DFT (PBEsol) run on PdAgN2 in R-3m finished: K_0 = 178 GPa
MACE-MPA-0 (machine-learned potential) run on BaIn2Te2Se2 in C2 finished: K_0 = 21 GPa
DFT (PBEsol) run on V6TaMo in P4/mmm finished: K_0 = 206 GPa
SevenNet-0 (machine-learned potential) run on Ba4TeSeH4 in Cmmm finished: K_0 = 34 GPa
SevenNet-l3i5 (machine-learned potential) run on CuAuSn8 in C222 finished: K_0 = 48 GPa
rVV10 run on NbVO5 in Pmn21 finished: K_0 = 121 GPa
DFT (PBEsol) run on Mg4IrCu in I422 finished: K_0 = 72 GPa
PET-OMAD-S+D3(BJ) (machine-learned potential) run on Cd5S3Te2 in I-4m2 finished: K_0 = 56 GPa
DFT (PBEsol) run on SrCa3Cl8 in Pm-3m finished: K_0 = 42 GPa
PET-OMat-S (machine-learned potential) run on YIr in P63/mmc finished: K_0 = 108 GPa
PET-OMat-S (machine-learned potential) run on In3AlSb3As in Pmm2 finished: K_0 = 43 GPa
SevenNet-0 (machine-learned potential) run on YMnCo4 in F-43m finished: K_0 = 111 GPa
SevenNet-l3i5 (machine-learned potential) run on LiBaBi in P4/nmm finished: K_0 = 28 GPa
HSE06 hybrid DFT run on HfMo2SiC4 in P3m1 finished: K_0 = 212 GPa
HISS+SOC run on CsKAg2O4 in C2 finished: K_0 = 21 GPa
rVV10 run on Ga2TeSe in Pm finished: K_0 = 28 GPa
PET-OMAD-S (machine-learned potential) run on B3 beryllium telluride finished: K_0 = 58 GPa; vs experimental value: bulk modulus = 66.8 GPa (zinc blende (B3), powder, 300 K)
DFT (PBEsol) run on RbSnP in R3m finished: K_0 = 30 GPa
DFT (PBEsol) run on Ge5Se4Te in Immm (remark: doubtful: the cell is unstable against strain in DFT) finished: K_0 = 65 GPa
MACE-MPA-0 (machine-learned potential) run on LaScNi2Al4 in Amm2 finished: K_0 = 76 GPa
EAM (force field) run on TaMo8 in I4/mmm finished: K_0 = 255 GPa
DFT (PBEsol) run on diniobium pentoxide in C2/m (remark: doubtful: a label or description may not fit the structure that was computed) finished: K_0 = 62 GPa
HSE03 run on Nb6RhAu in Pm-3 finished: K_0 = 210 GPa
PET-MAD-S 1.6+D3(BJ) (machine-learned potential) run on CsAuS2 in P4/mbm finished: K_0 = 30 GPa